DFT results

crystal, space group, system, method, result, observed
Sr2Ca6Ir, Fm-3m, -, DFT (PBEsol), calculated energy gap 0.00 eV, -
Cl2 F1 Fe1 K1, "P4/mmm, No. 123", "Br dopant on a F site, 1 in 6", DFT (r2SCAN), total spin moment per cell 0.000 μB; maximum local spin moment 3.483 μB, -
SrZnSbF, P4/nmm, "neutral Sb vacancy, 32-atom cell, from the pure elements", SevenNet-0+D3(BJ) (machine-learned potential), energy of formation 1.32 eV, -
Ho1 Tl3, "Pm3̄m, No. 221", -, DFT (PBEsol), V/N 25.9 A^3/atom, volume = 25.40 Å³/atom (diffraction)
Rh2 Ti1, -, "(010)-cut slab, about 8 Å thick", HISS, calculated energy gap 0.00 eV, -
ordered PdAl₀.₈₇₅Ga₀.₁₂₅, "I4/mmm, No. 139", close pair, DFT (r2SCAN), average DOS within approximately ±0.4 eV of the Fermi level 0.322 states/eV per atom; E_int of the pair (< 0 for attraction) -0.006 eV, -
Cd6 Hg1 Mg1 Te8, "P1, No. 1", "neutral Te monovacancy (site 7 of 8), 32-atom cell, from the pure elements", PET-OMAD-S (machine-learned potential), energy of formation 2.48 eV, -
Ga1 Rh1 Ru1 Zr1 (110) surface, "F4̄3m, No. 216", 6.6 Å film, DFT (r2SCAN), average DOS within approximately ±0.2 eV of the Fermi level 0.614 states/eV per atom, -